First-principles data

formula; space group; system; method; remark; result; experiment
Ag2SnTe2S; Cc; -; r²SCAN; -; "theoretical density 5.74 g/cm³; energy relative to competing phases 47 meV/atom; crystal binding energy relative to isolated atoms 2.93 eV/atom"; -
rutile HfO2; P42/mnm; face: (3 0 1); r2SCAN+rVV10; -; proportion of the equilibrium crystal habit covered by {301} faces 0.0 %; -
KBO2; R-3c; -; r²SCAN; -; calculated band gap 4.80 eV; -
LiTi2V3O8; R-3m; -; r2SCAN+U; -; mass loss as O2 in the first decomposition step 1.4 %; -
Sn4RhNi (112); #123; non-spin-polarized; r²SCAN; -; E_vac − EF 4.53 eV; -
Ir3Ru4; #166; -; r²SCAN; -; formation enthalpy -0.02 eV/atom; -
RbBaPO4; Pnma; -; r2SCAN+U ΔSCF, scaled to measurement; -; estimated lowest 4f→5d absorption energy of Ce³⁺ 4.18 eV; -
AlGaMg; #141; -; r²SCAN; -; "theoretical density 3.76 g/cm³; energy relative to competing phases 77 meV/atom; crystal binding energy relative to isolated atoms 2.76 eV/atom; DOS at the Fermi level 0.38 per eV per atom"; -
MgSO4; Cmcm; -; r²SCAN; -; bulk elastic modulus 77 GPa; bulk modulus = 64.11 GPa (neutron powder diffraction to 6.4 GPa at room temperature)
SnGe2Si; I-42d; -; PBEsol; -; atomic volume 24.5 Å3/atom; -
TiPd2Zn; I4/mmm; -; r²SCAN; -; "shear modulus of elasticity 61 GPa; Young's modulus (Y) 163 GPa"; -
AgSr (101); #62; -; r²SCAN; -; surface formation energy 0.48 J/m2; -
Zn4Ir2Ac (310); #136; -; r²SCAN; -; E_vac − EF 3.69 eV; -
Bi8Ni7VY8 (111); #216; -; r²SCAN; may be polar; surface formation energy 1.26 J/m2; -
Mg2BN2Br; #15; -; r2SCAN+U, scaled to measurement; -; r2SCAN+U-derived photon energy of Mn(II) emission 2.04 eV; -
AlGa3P4; #121; substitutional Hg on the Ga site (Hg_{Ga}); r2SCAN, against HSE06's band edges; -; "acceptor level above the VBM 0.29 eV; depth of the deepest CTL from the closest band edge 0.29 eV"; -
ScCuBa2O4; #123; -; r²SCAN; -; formation enthalpy -2.80 eV/atom; -
Ti3Al2O; P4132; -; r²SCAN; -; formation enthalpy -1.28 eV/atom; -
Hf36C; #164; non-spin-polarized; r²SCAN; -; atomic volume 21.8 Å3/atom; -
CdMg4Se5; #156; substitutional Cu on the Mg site (Cu_{Mg}); r2SCAN+rVV10, against HSE06's band edges; -; "donor energy level below the bottom of the conduction band 2.46 eV; acceptor level above the VBM 0.96 eV; depth of the deepest CTL from the closest band edge 0.96 eV; defect emission peak energy 1.50 eV; classical barrier for nonradiative carrier capture 3.78 eV"; -
LiNO3 (lithium nitrate); #167; -; HSE06; -; atomic volume 9.7 Å3/atom; -
GaMn2SbO6; #146; -; r2SCAN+U; -; "shear modulus of elasticity 61 GPa; Young's modulus (Y) 163 GPa"; -
Nb7RhLi24O32; #8; -; r²SCAN; the magnetic order is undecided; magnetic moment 0.03 Bohr magnetons per atom; -
Pt6Ni6Ca12BP12; #6; non-spin-polarized; r²SCAN; -; atomic volume 18.6 Å3/atom; -